Computed values

With r2SCAN+U, we obtain for FeCuPb2Sr2O6 in Pnc2 a largest atomic moment of 3.86 μB, a magnetisation of 0.00 T and a lead of parallel spins over the best other order of -215 meV per magnetic atom.

With isotropic Eliashberg theory in r2SCAN, we obtain for Hf4GaC2 in Cmcm a superconducting temperature by isotropic Eliashberg theory of 0.3 K.

With r2SCAN+U, we obtain for TiCrO4 in P21/c a formation energy of -2.64 eV per atom.

With r²SCAN, we obtain for NbZr4C5 in I4/mmm a root-mean-square Fermi velocity of 6.59 10⁵ m/s, a plasma frequency along a of 4.17 eV, a plasma frequency along b of 4.17 eV and a plasma frequency along c of 4.50 eV.

Calculations on Bi2DyO4Br in P4/mmm with r2SCAN+rVV10 yield a formation energy of -2.24 eV per atom.

Calculations on GaMg3Li in Cmcm with Meep, on r2SCAN yield a wire-grid extinction ratio at 365 nm of 26.8 dB and a wire-grid transmittance at 365 nm of 81 %.

With HSE06, we obtain for K4BeP2 in R-3m a complexity factor of the holes in HSE06 of 6.4, a hole mass in HSE06, in the lightest direction of 3.27 mₑ, a hole mass in HSE06, in the heaviest direction of 21.26 mₑ, a least vertical distance from the holes' band to the next, near its edge, in HSE06 of 0.03 eV, an assured complexity factor of the holes in HSE06 of 2.3 and an assured density-of-states mass of the holes in HSE06 of 9.33 mₑ.

With r2SCAN+rVV10, we obtain for Bi2Pb2Te5 in P-3m1 a plasma frequency along a of 1.08 eV, a plasma frequency along b of 1.08 eV, a plasma frequency along c of 0.52 eV and a highest plasma frequency of any direction of 1.08 eV.

Calculations on Cu15Ca2Li2 in R-3m with r2SCAN, from the optical spectrum yield a plasma energy of the free electrons of 5.45 eV.

With r2SCAN+rVV10, we obtain for Ta6Ca3O11 in P-3m1 a magnetic moment of 0.00 μB per atom.

Calculations on Sc5La3O12 in Ia-3d with r²SCAN yield a lattice thermal conductivity along a at 300 K by the Boltzmann equation in r2SCAN of 3.76 W/(m K), a lattice thermal conductivity along b at 300 K by the Boltzmann equation in r2SCAN of 3.76 W/(m K), a lattice thermal conductivity along c at 300 K by the Boltzmann equation in r2SCAN of 3.76 W/(m K), a free path beyond which half of the heat is carried at 300 K by the Boltzmann equation in r2SCAN of 77.6 nm, a mean lattice thermal conductivity with one isotope of each element at 300 K by the Boltzmann equation in r2SCAN of 3.78 W/(m K) and a share of the heat-carrying phonons' scattering that is by four-phonon collisions at 300 K by the Boltzmann equation in r2SCAN of 4.2 %.

With r2SCAN+rVV10, we obtain for CdGaSbS in R3m a bulk modulus of 58 GPa.

Calculations on the (11-21) surface of TmNi6Si4 in P-6m2 (no spin) with r²SCAN yield a surface energy of 1.95 J/m².

With PBEsol, with HSE06's band energies, we obtain for SnP2S6 in R3 a size of the Seebeck coefficient with 10¹⁸ holes per cm³, by that model of 610 μV/K and a holes' density-of-states mass on HSE06's bands of 4.38 mₑ.

Calculations on La2SiN3 in C2/m with r²SCAN yield a volume of 17.1 Å³ per atom.

In the lab, RbSmS2 (R-3m) shows a volume of 28.34 Å³/atom (293 K, diffraction). Calculations on RbSmS2 in R-3m with r2SCAN+rVV10 yield a volume of 28.2 Å³ per atom.